DFT results

- Cr3 Cs2 S4 [#42]: PBE mean atomic volume 27.6 Å³/atom
- Co4 Fe3 Ge1 [#229]: r2SCAN mean atomic volume 11.6 Å³/atom
- Na2 O5 P1 Y1 [#129]: r2SCAN mean atomic volume 12.9 Å³/atom
- Br6 K2 Sn1 [#14]: r2SCAN mean atomic volume 33.7 Å³/atom
- Cs4MgCdSe4 [I222]: r2SCAN+rVV10 mean atomic volume 37.2 Å³/atom
- Lu2 Pt1 Si1 [#38]: r2SCAN mean atomic volume 20.7 Å³/atom
- Cs2 I6 Te1 [#225]: r2SCAN+rVV10 mean atomic volume 44.3 Å³/atom
- F6 Rb3 Tl1 [#14]: r2SCAN mean atomic volume 20.6 Å³/atom; vs expt.: F6 Rb3 Tl1 (I4/mmm): volume = 20.11 Å³/atom (diffraction)
- Al1 O4 P1 [#166]: r2SCAN+rVV10 mean atomic volume 14.8 Å³/atom; vs expt.: Al1 O4 P1 (P3221): volume = 12.88 Å³/atom (298 K, diffraction)
- RaAlGeH [Pmn21]: r2SCANh mean atomic volume 22.8 Å³/atom
- KAg [Pm-3m]: PBE mean atomic volume 35.1 Å³/atom
- F7 K1 Lu2 [#65]: PBE mean atomic volume 16.8 Å³/atom